DFT results

- trigonal AlIn₃N₄ (aluminum indium nitride) in P3m1: RPBE computed E_gap 0.21 eV
- Ba3Sr3Pb2SO in I-42m: hybrid DFT (HSE06) computed E_gap 0.00 eV
- monoclinic BiPd₆Sb₃Se₄ in Cm: DFT (PBE) computed E_gap 0.00 eV
- rhombohedral Ga₃Al₂As₅ (gallium aluminum arsenide) in R3m: DFT (PBE) computed E_gap 0.58 eV; vs observed: Al0.40Ga0.60As (alloy, F-43m): band gap 1.92 eV (film, 296 K, band-edge photoluminescence peak energy, composition by AES)
- 1T-CoTe₂, nanosheet, 1 layer thick: PBE+D2 computed E_gap 0.00 eV; vs observed: bulk CoTe2 (Pnnm): band gap 0 eV (a metal, no gap)
- orthorhombic CdHgTe₂ (cadmium mercury telluride) in Pmc2₁, (110) slab, d_slab = 11.9 Å: DFT (PBEsol) computed E_gap 0.76 eV
- orthorhombic Cd₅S₄Se in Imm2: HSE06@PBE computed E_gap 1.71 eV
- Co3Pd2 in C2/m, (001) surface, 12.3 Å film: DFT (PBEsol) computed E_gap 0.00 eV
- YInF6 in C2: HSE03 computed E_gap 6.53 eV
- Sc2AlInO6 in R3: LAK computed E_gap 4.55 eV
- rutile-type SiO₂, (100) slab, d_slab = 8.4 Å: HSE06@PBE computed E_gap 6.74 eV; vs observed: bulk SiO2 (P42/mnm): optical gap 8.75 eV (single crystal, 290 K, optical absorption threshold)
- simple cubic Ge, (001) slab, d_slab = 13.5 Å: DFT (r2SCAN) computed E_gap 0.00 eV
- orthorhombic Pd-Ni-Al-Bi compound PdNiAlBi in Pmn2₁: DFT (PBE) computed E_gap 0.00 eV
- tetragonal HfTi₂N₃ (hafnium titanium nitride) in I4/mmm, (110) slab, d_slab = 6.5 Å: DFT (PBEsol) computed E_gap 0.00 eV
- tetragonal Ca₃BN₃ in P4/mmm, (110) slab, d_slab = 7.6 Å: DFT (PBE) computed E_gap 0.85 eV
- Ti2SnSi3O12 in P1: HSEsol computed E_gap 5.44 eV
- zincblende GaP in F4̄3m: DFT (r2SCAN) computed E_gap 1.92 eV; vs observed: band gap 2.26 eV (approximate)
- 3R-MoS₂ in R3m, nanosheet, 1 layer thick: PBE0@PBE computed E_gap 2.96 eV
- monoclinic SnGe₂S₆ in C2: HSE06@PBE computed E_gap 2.61 eV
- Mg2SnBr6 in C2/m: revPBE+D3(BJ) computed E_gap 2.80 eV
- rhombohedral Al₄GaP₃Sb₂ in R3m, (112̄0) slab, d_slab = 8.1 Å: DFT (PBEsol) computed E_gap 0.80 eV
- rhombohedral Zn₂PBr in R3m, nanosheet, 3-layer-thick film: hybrid DFT (HSE06) (remark: doubtful: the run may have ended in a false, metastable or unconverged electronic or spin state) computed E_gap 0.78 eV
- monoclinic Pb₂Sr₂As₃Cl₃ in Cm: hybrid DFT (HSE06) (remark: doubtful: the gap is so narrow that the bands may be crossed or inverted) computed E_gap 0.14 eV
- Rb4CaCd3Cl12 in Im-3m: RPBE computed E_gap 3.19 eV
- Al2O3 in Pbcn: hybrid DFT (HSE06) computed E_gap 7.11 eV; vs observed: Al2O3 (α, R-3c): band gap 8.8 eV (direct)
- GaAl4P5 in R3m, (11-20) surface, 5.8 Å film: HSE03 computed E_gap 0.88 eV
- geikielite (MgTiO3) in R-3: DFT (PBE) computed E_gap 3.59 eV; vs observed: band gap 3.7 eV (geikielite)
- monoclinic YTaO₄ (yttrium tantalum oxide) in P2₁, (100) slab, d_slab = 10.2 Å: HSE06@PBE computed E_gap 4.81 eV; vs observed: bulk YTaO4 (phase not stated): optical gap 5.2 eV (luminescence excitation spectrum)
- O1-NiO2 in P-3m1, sheet, 3 layers: HSE03 computed E_gap 2.30 eV
- Li3PSeS3 in Cm: hybrid DFT (HSE06) computed E_gap 3.67 eV
- NiFe in C2/m, (100) surface, 16.5 Å film: revPBE computed E_gap 0.00 eV
- WZ InP, (101̄0) slab, d_slab = 10.8 Å: DFT (r2SCAN) computed E_gap 1.38 eV; vs observed: InP (P63mc): band gap 1.42 eV (nanostructure, 300 K, photoluminescence)